Computed values

zincite (ZnO), +1% uniaxial strain along [1-100]
functional: HSE
theoretical bandgap: 2.34 eV
observed: unstrained ZnO (wurtzite, P63mc): band gap = 3.2 eV

rhombohedral LaZnPO in R-3m, No. 166, -3% uniaxial strain along [11-20]
functional: HSE03
theoretical bandgap: 1.68 eV
observed: unstrained LaZnPO (P4/nmm): band gap = 1.5 eV (approximate)

tetragonal TaTiRh4Al6 in I4/mmm, No. 139
functional: optB88-vdW
theoretical bandgap: 0.00 eV

orthorhombic Cr2InGaO8 in Imm2, No. 44
functional: rVV10
theoretical bandgap: 0.00 eV

orthorhombic ZrRuIrAl in Imm2, No. 44
functional: GGA-PBEsol
remark: doubtful: the gap is so narrow that the bands may be crossed or inverted
theoretical bandgap: 0.09 eV

rhombohedral KLuTe2 in R-3m, No. 166, on the lattice of KSmTe2
functional: HSE
theoretical bandgap: 2.34 eV

monoclinic HfSnO4 in P2_1/c, No. 14
functional: HSE
theoretical bandgap: 4.38 eV

monoclinic Nb2Ta3 in C2/m, No. 12
functional: HISS
theoretical bandgap: 0.00 eV

rhombohedral KClF6 in R-3, No. 148, +0.75% uniaxial strain along [11-20]
functional: WC
theoretical bandgap: 3.35 eV

Rb4ZnSb2 in R-3m
functional: AK13
theoretical bandgap: 3.00 eV

CuAl2-type In2Cu
functional: HSE
theoretical bandgap: 0.00 eV

hexagonal TiTe2 in P6_3mc, No. 186
functional: r²SCAN
theoretical bandgap: 0.00 eV
observed: TiTe2 (P-3m1): band gap = 0 eV (metallic, no gap)